First-principles data

| Formula | Space group | Case | Functional | Remark | Result | experiment |
|---|---|---|---|---|---|---|
| YNi7Al4 | Pm | - | r²SCAN | - | mean distance from the Y site to its 12 nearest neighbours 2.914 Å | - |
| InLiO2 | P6_3/mmc | - | AM05 | doubtful | hole mass (harmonic mean over directions) 1.877 m_e | - |
| Y2Mn2Ga2Si | C2/m | - | r²SCAN | - | density 5.912 g/cm³; mean distance to the nearest neighbour 2.440 Å; lattice constant a 10.80 Å; lattice constant b 4.019 Å; lattice constant c 7.248 Å; β of the conventional cell 125.6 ° | - |
| C2Cl4N3P | Cmcm | - | LDA | - | volume 17.7 Å³ per atom | - |
| CrAu4 | I4/m | - | r²SCAN | - | density of states within about 0.2 eV of the Fermi level 0.393 states/eV per atom; spin polarisation near the Fermi level 21.40 %; largest spin moment on one atom 3.506 μB | ordered moment = 3.2 μB (Au4X structure, for Cr, literature magnetic measurement) |
| BiVCl6 | R-3 | +2% [0001] uniaxial strain | r²SCAN | - | volume 25.2 Å³ per atom | - |
| MnPtSeS3 | Cm | - | LDA | - | magnetic moment 0.45 μB per atom | - |
| Cs2TeO4 (cesium tellurate) | I4/mmm | - | r²SCAN | - | computed band gap 1.55 eV | - |
| MgAl2TiO6 | P-3m1 | - | rigid-ion Morse (force field) | without LO-TO splitting | highest zone-center phonon 945 cm⁻¹ | - |
| Hf2MoWO10 | Pm | +1% biaxial strain in the (001) plane | MACE-MPA-0 (machine-learned potential) | - | energy relative to the unstrained cell 2.564 meV/atom; mean in-plane stress, positive in tension 2.973 GPa | - |
| ZrMo2O8 (zirconium molybdate) | P-3m1 | +1% [1-100] uniaxial strain | HSE06+D3 | - | mean transverse strain -0.558 % | - |
| Pb2GaO3Br | P4/nmm | pressure: 9 GPa | HSE06 | - | computed smallest direct gap 2.632 eV | - |
| CsAlS2 | C2/c | -2.25% strain along [010], no Poisson relaxation | r²SCAN | - | hole mass (harmonic mean over directions) 1.945 m_e; energy relative to the unstrained cell 1.471 meV/atom; uniaxial stress, positive in tension -0.605 GPa | - |
| MgBeMn2Te4 | Cm | +4.5% [010] uniaxial strain | PBEsol | - | magnetic moment 0.00 μB per atom | - |
| C2H3AgClN | P21/m | - | PBEsol+D3 | doubtful: it includes the strain energy of another functional's geometry | formation energy -0.05 eV per atom | - |
| NbVBr6 | Fm-3m | - | vdW-DF | - | density of states within about 0.2 eV of the Fermi level 0.555 states/eV per atom; spin polarisation near the Fermi level -90.11 %; largest spin moment on one atom 2.659 μB | - |